(001)-oriented B₂BaNi₂ surface (I4/mmm), no spin by r²SCAN => work function 2.22 eV
LaPdY₂ (Pnma) by r²SCAN => formation energy -0.46 eV per atom
ClSeY (Pmmn) by HSE06 => calculated band gap 3.17 eV
As-doped ZnTe (10^19.5 cm⁻³) grown at 1000 °C with an anion share of 0.35 by VASP (PBEsol) => log10 of the holes per cm³ 19.51, acceptor level 0.0447 eV, log10 of the compensating charge per cm³ 14.57, supersaturation -0.503 eV
L21 Co₂FeGa by r²SCAN => magnetic moment 1.29 μB per atom; vs experiment: saturation moment per atom 1.292 μB
Li3YBr6 (C2/m) by r2SCAN+rVV10 => volume 25.6 Å³ per atom
GaGeLiO₄ (P4₁22) by r2SCAN+rVV10 => density 5.35 g/cm³, energy above competing phases 9 meV/atom
D022-TiGa3 (I4/mmm) by r²SCAN => volume 15.4 Å³ per atom; vs experiment: volume 15.67 Å³/atom (diffraction)
Al₂MgTe₄ (R3m) by vdW-DF3-opt2 => magnetic moment 0.00 μB per atom
AgCdInS₃ (P1) by DD-RSH-CAM with spin-orbit coupling => calculated band gap 1.89 eV
WSe2, doped with 10^19.6 cm⁻³ Nb, grown at 900 °C with anion share 0.3 and 10^−3.5 bar of hydrogen, annealed at 425 °C by HSE06 defect energies with mass action (remark: an upper limit) => log10 of the compensating charge per cm³ 12
EuAg5Cd (I-4m2) by r²SCAN => density 9.31 g/cm³, energy above competing phases -2 meV/atom, cohesive energy 2.70 eV/atom, states at Fermi level 0.48 per eV per atom
SnS with 50% SnSe, doped with 10^18.5 cm⁻³ K, grown at 700 °C with anion share 0.9 by VASP (PBEsol) => log10 of the holes per cm³ 20.23, log10 of the compensating charge per cm³ 14.66, supersaturation -0.448 eV
Si: silicon with 2 O added, structure d0cc43 by our DFT code (PBEsol) => energy from the start -0.39 eV
AlInO₃ (Pnma) by r²SCAN => volume 9.8 Å³ per atom
Si₃TeTh₂ (Ama2) by r2SCAN+rVV10 => volume 24.5 Å³ per atom